- Al2PtHf6 [P-62m]: HSE06 hybrid DFT mean atomic volume 20.3 Å^3/atom
- TaNbMoAu [F-43m]: MACE-MPA-0 (machine-learned potential) mean atomic volume 17.2 Å^3/atom
- MgZn2O3 [I-4m2], at 2 GPa: DFT (PBEsol) mean atomic volume 11.7 Å^3/atom
- Cu3Au-type Pt3Ti, at 12 GPa: MS-PBEl mean atomic volume 14.2 Å^3/atom; vs lab value: Pt3Ti (Pm-3m) at ambient pressure: volume = 14.80 Å³/atom (diffraction)
- CuBa2LiO4 [P4/mmm]: PBEsol+U mean atomic volume 14.8 Å^3/atom
- In2GaAl3P6 [P31m]: r2SCAN-L mean atomic volume 22.0 Å^3/atom
- GaCuIr2 [Fm-3m]: DFT (PBEsol) mean atomic volume 13.2 Å^3/atom
- MoSTe [Cm], +3% uniaxial strain along [010]: r2SCAN+rVV10 mean atomic volume 22.6 Å^3/atom
- W2Nb2VTaC6 [Amm2]: BEEF-vdW mean atomic volume 10.7 Å^3/atom
- In3Al2P4Sb [Imm2]: DFT (PBEsol) mean atomic volume 24.9 Å^3/atom
- C11b PdTi2: HSE03 mean atomic volume 15.9 Å^3/atom; vs lab value: volume = 16.00 Å³/atom (diffraction)
- AgMgCsS2 [Cmme], -1.5% biaxial strain in the (010) plane: PET-OMAD-S+D3(BJ) (machine-learned potential) mean atomic volume 24.1 Å^3/atom
- GaCdZr4 [I422], -2% uniaxial strain along [110]: r2SCAN meta-GGA mean atomic volume 21.3 Å^3/atom
- In2Au3AgCa2 [P-4m2]: DFT (PBEsol) mean atomic volume 20.6 Å^3/atom
- C2GeSi [P3m1]: DFT-LDA mean atomic volume 11.6 Å^3/atom
- Pt2Zn4AlSi [P-6m2]: r2SCAN+SOC mean atomic volume 15.2 Å^3/atom